DFT results

## GaAl3O6 (space group R3)
HSE06 with spin-orbit coupling where it matters, at 300 K results
density of states effective mass for electrons m$_{de}$ with the HSE06 hybrid functional: 0.39 m_0

## Ti$_{11}$SnO$_{24}$ (space group P-31m, No. 162)
r²SCAN results
G-modulus: 117 GPa
Young's modulus: 298 GPa

## δ-NbNi$_{3}$
r²SCAN results
average volume per atom: 12.0 Å³/atom
measured: volume = 12.44 Å³/atom (diffraction)

## MgIr$_{2}$Sn$_{2}$ (space group P-3m1, No. 164)
r²SCAN results
G-modulus: 60 GPa
Young's modulus: 157 GPa

## molybdenum(III) oxide (space group R-3c, No. 167)
r2SCANh results
magnetic moment: 0.00 μB per atom

## Mn$_{2}$FeN$_{3}$ (space group C2/c, No. 15)
r²SCAN results
magnetic moment: 0.00 μB per atom

## Gd$_{3}$TiO$_{5}$N (space group Cmc2$_{1}$, No. 36)
HSE06 results
calculated E$_{g}$^dir: 4.52 eV
bandgap calculated with spin–orbit coupling (SOC): 4.34 eV
mass per unit volume: 7.20 g cm⁻³
formation energy with respect to competing phases: 34 meV/atom

## Mg$_{6}$Zn$_{4}$In$_{3}$Te$_{14}$ (space group P-3m1, No. 164)
rev-vdW-DF2 results
average volume per atom: 31.6 Å³/atom

## PbGe$_{5}$O$_{12}$ (space group P-31m, No. 162), (10-12) facet
r²SCAN results
remark: about 0.3 eV less on a face of like energy
ionization potential (semilocal DFT): 8.26 eV
E$_{vac}$ − E$_{CBM}$ (semilocal DFT): 7.23 eV

## AlGe2AsO8 (space group Immm)
r2SCAN+rVV10 results
average volume per atom: 9.1 Å³/atom

## Co$_{3}$IrGe$_{3}$Sb$_{6}$Se$_{3}$ (space group R3, No. 146)
r2SCAN+rVV10 results
average volume per atom: 20.9 Å³/atom

## V$_{5}$PtZn$_{2}$ (space group P-4m2, No. 115)
r²SCAN results
average volume per atom: 13.4 Å³/atom

## Na$_{4}$Li$_{5}$Mg$_{6}$GaSb$_{8}$O$_{32}$ (space group I-4, No. 82)
r²SCAN results
B$_{0}$: 106 GPa

## Ag7MnTiV7O8F32 (space group P1)
HSEsol results
E$_{f}$: -2.45 eV atom⁻¹

## Cu2MgSiTe3S (space group Cm)
r2SCAN+rVV10 results
E$_{f}$: -0.42 eV atom⁻¹

## strontium mononitride (space group C2/m, No. 12)
r2SCAN+rVV10 results
mass per unit volume: 4.02 g cm⁻³
formation energy with respect to competing phases: -9 meV/atom
cohesive energy (E$_{coh}$): 4.11 eV atom⁻¹